Ca3Tl8O4 (P-3m1)
functional: r²SCAN
calculated density: 9.09 g cm⁻³
energy relative to the most stable decomposition products: 21 meV/atom
cohesive energy E_c: 3.69 eV per atom
DOS at the Fermi level: 0.21 per eV per atom

YZrB₄ (P6/mmm, hexagonal)
functional: r²SCAN
total magnetic moment per atom: 0.00 μ_B/atom

GaGeS (R-3m, rhombohedral)
functional: r²SCAN
total magnetic moment per atom: 0.00 μ_B/atom

NaAc₂Cu₃O₆ (C2/m, monoclinic)
functional: r²SCAN+rVV10
intermediate-to-maximum principal plasma frequency ratio: 0.99

Li2TlLuO4 (Pmc21)
functional: r²SCAN
calculated density: 7.91 g cm⁻³
energy relative to the most stable decomposition products: 9 meV/atom
cohesive energy E_c: 4.83 eV per atom

BeB₂N₂ (P3m1, trigonal)
functional: r²SCAN
ΔH_f: -0.66 eV per atom

Ba₂In (Pnma, orthorhombic)
functional: r²SCAN
volume per atom: 44.7 Å³/atom

YCl₃ (P6₃/mcm, hexagonal)
functional: vdW-DF-cx
ΔH_f: -2.39 eV per atom
experimental value: YCl3 (C2/m): formation enthalpy = -1000 kJ/mol (298 K, evaluated from experimental literature data)